Computed values

With HSE06, we obtain for Ta2CSeS (P321) a computed electronic band gap of 0.13 eV.

With HSE06, we obtain for B1 indium nitride a computed electronic band gap of 1.04 eV. Experimentally, InN (P63mc) has a band gap of 0.7 eV (photoluminescence).

Calculations on Mg26Ti6O31 (Pm-3m) (no spin) with r2SCAN yield a computed electronic band gap of 0.40 eV.

With an optimally tuned hybrid with spin-orbit coupling, we obtain for cubic HfAuAl (F-43m, cubic) a computed electronic band gap of 0.79 eV.

With HSE06, we obtain for orthorhombic copper silver selenide (AgCuSe) (Cmcm, orthorhombic) a computed electronic band gap of 0.68 eV.

With r2SCAN, we obtain for RhPt2Si6 (Immm) a computed electronic band gap of 0.00 eV.

With HSE06, we obtain for tetragonal ordered ZnGe0.5Si0.5P2 (I-4, tetragonal) a computed electronic band gap of 1.88 eV.

With HSE06, we obtain for monoclinic BiAlS3 (C2/m, monoclinic) a computed electronic band gap of 1.94 eV.

Calculations on Mg2Ga2Se3S2 (P-3m1) (start: r²SCAN) with GW (G0W0@r2SCAN) yield a computed electronic band gap of 2.40 eV.

Calculations on monoclinic Y2CrO6 (C2/c, monoclinic) with HSE06 yield a computed electronic band gap of 3.14 eV.

With HSE06, we obtain for tetragonal CsRb2Mg2Cl7 (I4/mmm, tetragonal) a computed electronic band gap of 6.09 eV.

With HSE06, we obtain for Li4Zn2GaSbS8 (P1) a computed electronic band gap of 2.54 eV.

With PBEsol, we obtain for rhombohedral Ge17Se2 (R-3m, rhombohedral) a computed electronic band gap of 0.00 eV.

Calculations on Cs2Ti6O13 (C2/m) (no spin) with HSE06 yield a computed electronic band gap of 4.22 eV.

Calculations on orthorhombic BaCaLuSn2Se (Pmmn, orthorhombic) with r2SCAN+rVV10 yield a computed electronic band gap of 0.00 eV.

Calculations on tetragonal CuZn14InS16 (I-42m, tetragonal) with r2SCANh yield a computed electronic band gap of 2.29 eV.

Calculations on tetragonal Ba5Cu2Cr2O7Te2 (I4/mmm, tetragonal) with HSE06 yield a computed electronic band gap of 1.04 eV.

With r2SCAN+U, we obtain for Ni6V2O9 (R-3) a computed electronic band gap of 1.27 eV.

With r2SCANh, we obtain for monoclinic Mg16IrAs7N24 (Pm, monoclinic) a computed electronic band gap of 1.86 eV.

With HSE06, we obtain for trigonal CsNbTeO6 (P312, trigonal) a computed electronic band gap of 3.62 eV.

With HSEsol, we obtain for quartz-type germanium dioxide a computed electronic band gap of 5.56 eV. When it is measured, the band gap is 6.6 eV (hexagonal, quartz type).

Calculations on hexagonal BaZn(BO3)F (P-6, hexagonal) with HSE06 yield a computed electronic band gap of 5.47 eV. Measurements on BaZn(BO3)F (P-6) find an optical gap of 5.56 eV (UV cut-off).

Calculations on monoclinic V2W4O17 (C2/m, monoclinic) with r2SCANh yield a computed electronic band gap of 3.06 eV.

Calculations on triclinic CuIn4Nb5O20 (P-1, triclinic) with HSE06 yield a computed electronic band gap of 2.04 eV.